First-principles data

When LiYF2I2 (space group No. 160) is calculated with optB88-vdW, the cell volume per atom is 25.9 Å³ per atom.
When Li2VSe2 (space group No. 115) is calculated with GGA-PBEsol, the cell volume per atom is 20.5 Å³ per atom.
We ran GGA-PBE on AlBAs2 (space group P3m1) and found that its density is 4.178 g/cm³, its mean nearest-neighbor separation is 2.203 Å, its a-axis length is 3.701 Å, its c-axis length is 6.286 Å and its mean first-shell distance at the As site is 2.261 Å.
When MnFe3 (space group No. 187) is calculated with GGA-PBE, the cell volume per atom is 10.3 Å³ per atom.
When Pt5NiGe2Si2 (space group No. 8) (biaxially strained by -2% in the (001) plane) is calculated with DFT-LDA, the a-axis length is 11.69 Å, the unit-cell parameter b is 3.261 Å, the c-axis length is 7.502 Å, the density is 14.35 g/cm³, the mean nearest-neighbor separation is 2.420 Å and the shortest Ni–neighbor distance in the first coordination shell is 2.364 Å.
We ran PET-OMAD-S (machine-learned potential) on Ni2Cu3 (space group No. 12) ((001) in-plane biaxial strain of -4.5%, no out-of-plane cell relaxation) and found that its E_strain is 65.72 meV per atom and its mean biaxial stress (tension positive) is -24.34 GPa.
When TaNbO5 (space group No. 11) (ε_[010] = -3.6%, uniaxial) is calculated with GGA-PBEsol, the a-axis length is 3.913 Å, the unit-cell parameter b is 3.694 Å, the c-axis length is 13.22 Å, the density is 6.151 g/cm³, the mean nearest-neighbor separation is 1.874 Å and the shortest Ta–neighbor distance in the first coordination shell is 1.865 Å.
Experiment gives unstrained ZnO (P63mc) a volume of 11.90 Å³/atom (293 K, diffraction). We ran rigid-ion Morse (force field) on ZnO (biaxially strained by +0.75% in the (0001) plane) and found that its cell volume per atom is 11.7 Å³ per atom.
When ordered PbZr0.5Ti0.5O3 (space group No. 38) (ε_[100] = -1%, uniaxial) is calculated with GGA-PBEsol, the largest Pb–ligand distance in the first coordination shell is 2.968 Å and the average transverse strain is 0.466 %.
When AgCuIn (space group No. 107) (ε_[001] = +1%, uniaxial) is calculated with GGA-PBEsol, the calculated VBM–CBM gap is 0.00 eV.
We ran PET-OMat-S (machine-learned potential) on HfTaAlC (space group No. 164) and found that its polycrystalline shear modulus in the Voigt-Reuss-Hill approximation is 103.7 GPa, its VRH-averaged elastic modulus E is 254.4 GPa, its stiffness matrix element C11 is 286.9 GPa, its stiffness matrix element C12 is 79.46 GPa, its stiffness matrix element C13 is 96.66 GPa and its stiffness matrix element C33 is 275.3 GPa.
When TaMo (space group Cmmm) is calculated with DFT-LDA, the density of states N(E) averaged over approximately E_F ± 0.2 eV is 0.723 states/eV per atom.
We ran PET-OMat-S (machine-learned potential) on a two-dimensional structure of GeSe (+0.5% in-plane biaxial strain) and found that its E_strain is 0.377 meV per atom and its mean in-plane 2D stress (positive = tensile) is 0.204 N/m.
We ran GGA-PBEsol on Pd2Au3Cu2Si3 (space group No. 10) (ε_[010] = +0.8%, uniaxial) and found that its cell volume per atom is 15.2 Å³ per atom.
We ran GGA-PBEsol on Co2ZrSi2 (space group No. 139) (ε_[001] = -1.5%, uniaxial) and found that its cell volume per atom is 13.1 Å³ per atom.
When ScInN2 (space group Amm2) is calculated with PET-OMat-S (machine-learned potential), the polycrystalline shear modulus in the Voigt-Reuss-Hill approximation is 108.1 GPa and the VRH-averaged elastic modulus E is 269.8 GPa.
We ran PET-MAD-S 1.6 (machine-learned potential) on Hf3SiSe8 (space group No. 12) and found that its polycrystalline shear modulus in the Voigt-Reuss-Hill approximation is 39.17 GPa and its VRH-averaged elastic modulus E is 97.38 GPa.
When Na2TaBiO6 (space group No. 123) (+2% strain along the [100] axis, no transverse cell relaxation) is calculated with MACE-MPA-0 (machine-learned potential), the E_strain is 4.873 meV per atom and the uniaxial stress (+ tensile, − compressive) is 5.485 GPa.
We ran PBE+D3(BJ) on ZrWMo2S8 (space group No. 25) (+2% strain along the [100] axis, no transverse cell relaxation) (remark: doubtful: the average over energy may be far from the value at the Fermi level itself, and can even change the other way) and found that its density of states N(E) averaged over approximately E_F ± 0.4 eV is 0.305 states/eV per atom.
We ran rev-vdW-DF2 on ordered W0.5Mo0.5Te2 (space group No. 187) ((0001) in-plane biaxial strain of +3%, no out-of-plane cell relaxation) and found that its mean nearest-neighbor separation is 2.756 Å, its shortest Mo–neighbor distance in the first coordination shell is 2.754 Å and its largest Mo–ligand distance in the first coordination shell is 2.754 Å.
We ran GGA-PBEsol on Ba2SrTi3O9 (space group No. 123) (ε_[100] = -1.5%, uniaxial) and found that its E_strain is 2.596 meV per atom and its uniaxial stress (+ tensile, − compressive) is -4.382 GPa.
When YNbCS (space group No. 160) (at a pressure of 1.5 GPa) is calculated with r²SCAN, the density of states N(E) averaged over approximately E_F ± 0.2 eV is 0.245 states/eV per atom and the ⟨v_F⟩ is 3.250 10⁵ m/s.
When K5AgSe3 (space group P-62m) (-0.75% biaxial strain in the (0001) plane) is calculated with PET-OMat-S (machine-learned potential), the cell volume per atom is 37.2 Å³ per atom.
We ran MS2 on a sheet of GeZrBi2Br2 and found that its workfunction is 4.39 eV.